{"compound": "LiBi3S5", "space_group": "C2/m", "method": "r2SCAN+rVV10", "frequency of the lowest-lying optic mode at the zone centre [cm-1]": 19, "highest zone-centre phonon wavenumber with the longitudinal-optical (LO) correction [cm-1]": 378, "zero-frequency birefringence": 9.75, "frequency of the softest polar mode [cm-1]": 19}
{"compound": "LiTi3N4", "space_group": "No. 221", "method": "DFT (r2SCAN)", "frequency of the lowest-lying optic mode at the zone centre [cm-1]": 202, "highest Γ-point phonon frequency without LO–TO splitting [cm-1]": 616}
{"compound": "KVCl6", "space_group": "No. 15", "method": "r2SCAN+rVV10", "frequency of the lowest-lying optic mode at the zone centre [cm-1]": 35, "highest zone-centre phonon wavenumber with the longitudinal-optical (LO) correction [cm-1]": 389}
{"compound": "Rb2PtAs2", "space_group": "No. 63", "method": "r2SCAN+rVV10", "frequency of the lowest-lying optic mode at the zone centre [cm-1]": 32, "highest zone-centre phonon wavenumber with the longitudinal-optical (LO) correction [cm-1]": 291}
{"compound": "Cr2Ti2O7", "space_group": "P-1", "method": "r2SCAN+U", "frequency of the lowest-lying optic mode at the zone centre [cm-1]": 153}
{"compound": "LiGe", "space_group": "No. 123", "method": "DFT (r2SCAN)", "frequency of the lowest-lying optic mode at the zone centre [cm-1]": 240, "highest Γ-point phonon frequency without LO–TO splitting [cm-1]": 357}
{"compound": "perovskite CdVO3", "space_group": "Pnma", "method": "r2SCAN+U", "frequency of the lowest-lying optic mode at the zone centre [cm-1]": 73}
{"compound": "La4Gd4Cu4ZrTiO20", "space_group": "No. 2", "method": "r2SCAN+U", "frequency of the lowest-lying optic mode at the zone centre [cm-1]": 50}
{"compound": "InSi2P", "space_group": "No. 31", "method": "r2SCAN+rVV10", "frequency of the lowest-lying optic mode at the zone centre [cm-1]": 61, "highest zone-centre phonon wavenumber with the longitudinal-optical (LO) correction [cm-1]": 498, "dielectric factor 1/ε∞ − 1/ε0 in the Fröhlich coupling": 0.0106}
{"compound": "copper titanate", "space_group": "No. 12", "method": "r2SCAN+U", "frequency of the lowest-lying optic mode at the zone centre [cm-1]": 122}
{"compound": "CoSnTa2O8", "space_group": "No. 71", "method": "r2SCAN+U", "frequency of the lowest-lying optic mode at the zone centre [cm-1]": 38}
{"compound": "TaPtGa", "space_group": "No. 216", "method": "DFT (r2SCAN)", "frequency of the lowest-lying optic mode at the zone centre [cm-1]": 173, "highest Γ-point phonon frequency without LO–TO splitting [cm-1]": 201}
{"compound": "RaCdSiS4", "space_group": "No. 40", "method": "r2SCAN+rVV10", "frequency of the lowest-lying optic mode at the zone centre [cm-1]": 34, "highest zone-centre phonon wavenumber with the longitudinal-optical (LO) correction [cm-1]": 562, "mean polar phonon frequency [cm-1]": 119}
{"compound": "BaAg9", "space_group": "C2/m", "method": "DFT-PBEsol", "frequency of the lowest-lying optic mode at the zone centre [cm-1]": 20, "highest Γ-point phonon frequency without LO–TO splitting [cm-1]": 199, "frequency of Ba vibrating in phase with its periodic images [cm-1]": 60}
{"compound": "TiTaVO6", "space_group": "No. 102", "method": "DFT (r2SCAN)", "frequency of the lowest-lying optic mode at the zone centre [cm-1]": -176}
{"compound": "Ba3ZrS5", "space_group": "No. 123", "method": "r2SCAN+rVV10", "frequency of the lowest-lying optic mode at the zone centre [cm-1]": 38, "highest zone-centre phonon wavenumber with the longitudinal-optical (LO) correction [cm-1]": 464, "zero-frequency birefringence": 2.59, "frequency of the softest polar mode [cm-1]": 38}
{"compound": "NdSbSe", "space_group": "No. 62", "method": "r2SCAN+rVV10", "frequency of the lowest-lying optic mode at the zone centre [cm-1]": 53, "highest zone-centre phonon wavenumber with the longitudinal-optical (LO) correction [cm-1]": 201}
{"compound": "NaBiFeNbO6", "space_group": "No. 146", "method": "r2SCAN+U", "frequency of the lowest-lying optic mode at the zone centre [cm-1]": 102}
{"compound": "TiV2O6", "space_group": "No. 136", "method": "r2SCAN+U", "frequency of the lowest-lying optic mode at the zone centre [cm-1]": -170}
{"compound": "Na3TaSeS3", "space_group": "No. 161", "method": "r2SCAN+rVV10", "frequency of the lowest-lying optic mode at the zone centre [cm-1]": 61, "highest zone-centre phonon wavenumber with the longitudinal-optical (LO) correction [cm-1]": 446, "mean polar phonon frequency [cm-1]": 116}
{"compound": "WMoS8", "space_group": "No. 1", "method": "r2SCAN+rVV10", "frequency of the lowest-lying optic mode at the zone centre [cm-1]": 17, "highest zone-centre phonon wavenumber with the longitudinal-optical (LO) correction [cm-1]": 478, "maximum eigenvalue of the total (electronic + ionic) static dielectric tensor": 8.7}
{"compound": "LaTe2S", "space_group": "No. 63", "method": "r2SCAN+rVV10", "frequency of the lowest-lying optic mode at the zone centre [cm-1]": 34, "highest Γ-point phonon frequency without LO–TO splitting [cm-1]": 253}
{"compound": "molybdenum disulfide", "space_group": "No. 194", "experiment": "highest zone-centre phonon = 470 cm⁻¹ (300 K, infrared reflectivity)", "method": "DFT (LDA)", "frequency of the lowest-lying optic mode at the zone centre [cm-1]": 35, "highest Γ-point phonon frequency without LO–TO splitting [cm-1]": 475}
{"compound": "monoclinic CuNb2O6", "space_group": "P21/c", "method": "r2SCAN+U", "frequency of the lowest-lying optic mode at the zone centre [cm-1]": 57}
{"compound": "Mn2Ti3GeO12", "space_group": "No. 65", "method": "r2SCAN+U", "frequency of the lowest-lying optic mode at the zone centre [cm-1]": 131}
{"compound": "stibioclaudetite (SbAsO3)", "method": "r2SCAN+D4", "frequency of the lowest-lying optic mode at the zone centre [cm-1]": 36, "highest zone-centre phonon wavenumber with the longitudinal-optical (LO) correction [cm-1]": 814, "out-of-plane ε0": 9.33}
{"compound": "BiAsO3", "space_group": "No. 2", "method": "r2SCAN+D4", "frequency of the lowest-lying optic mode at the zone centre [cm-1]": 58, "highest zone-centre phonon wavenumber with the longitudinal-optical (LO) correction [cm-1]": 781}
{"compound": "Rb2As3", "space_group": "No. 69", "method": "r2SCAN+rVV10", "frequency of the lowest-lying optic mode at the zone centre [cm-1]": 21, "highest zone-centre phonon wavenumber with the longitudinal-optical (LO) correction [cm-1]": 287}
{"compound": "Na2CdSnS4", "space_group": "No. 31", "method": "r2SCAN+rVV10", "frequency of the lowest-lying optic mode at the zone centre [cm-1]": 32, "highest zone-centre phonon wavenumber with the longitudinal-optical (LO) correction [cm-1]": 387, "mean polar phonon frequency [cm-1]": 121}
{"compound": "gadolinium hafnate", "space_group": "No. 227", "method": "DFT (r2SCAN)", "frequency of the lowest-lying optic mode at the zone centre [cm-1]": 35}
{"compound": "BaSr3Mn4O12", "space_group": "No. 166", "method": "DFT (r2SCAN)", "frequency of the lowest-lying optic mode at the zone centre [cm-1]": 95}
{"compound": "SbSe2", "space_group": "No. 164", "method": "r2SCAN+rVV10", "frequency of the lowest-lying optic mode at the zone centre [cm-1]": 118, "highest Γ-point phonon frequency without LO–TO splitting [cm-1]": 244}